Simulation summary

Task: estimate the PET-OMat-S (machine-learned potential) result for ordered Mg$_{0.5}$Cd$_{0.5}$Y (P4mm, #99).
Answer: wavenumber of the lowest-lying optical phonon at the Brillouin zone centre (negative if imaginary) 81.61 1/cm

Q: What does PET-MAD-S 1.6 (machine-learned potential) give for Ra$_{2}$SrHf$_{2}$O$_{7}$ (I4/mmm, #139)?
A: The wavenumber of the lowest-lying optical phonon at the Brillouin zone centre (negative if imaginary) is 32.16 1/cm.

Q: What does PET-OMAD-S (machine-learned potential) give for Cd4SSe2Te (Pmm2)?
A: The wavenumber of the lowest-lying optical phonon at the Brillouin zone centre (negative if imaginary) is 30.59 1/cm, the κ$_{l}$,avg (300 K) is 4.105 W m-1 K-1 and the isotropic average of the lattice thermal conductivity tensor at 300 K in the absence of isotopic disorder is 4.166 W m-1 K-1.

Task: estimate the r2SCAN result for Ba2V3O9 (P21) (-1% biaxial strain in the (001) plane).
Answer: a 8.231 Å, cell parameter along the b axis 5.838 Å, unit cell dimension c 9.383 Å, D$_{calc}$ 4.612 g/cm^3, average nearest-neighbor distance 1.833 Å and minimum first-shell distance around Ba 2.613 Å
In the lab, Ba2V3O9 (P21) shows a = 8.117, b = 5.97, c = 9.29 Å (single crystal, single-crystal diffraction, on the paper's own axes).

Q: What does r2SCAN+rVV10 give for NiB (P2$_{1}$/m, #11)?
A: The average volume per atom is 7.8 Å^3/atom.
Experiment gives NiB (Cmcm) a volume of 8.02 Å³/atom (diffraction).

Q: What does PBEsol give for Cs$_{2}$MgI$_{4}$ (I4/mmm, #139)?
A: The bulk modulus K is 13 GPa.

Task: estimate the r2SCAN result for LaYRu$_{2}$Co$_{2}$B$_{4}$ (C222, #21).
Answer: ΔH$_{f}$ -0.51 eV per atom

Q: What does N12-SX give for Hf2SnSe4Te2 (P3m1) (on the lattice of Hf2TiSe4Te2)?
A: The calculated energy band gap is 0.00 eV.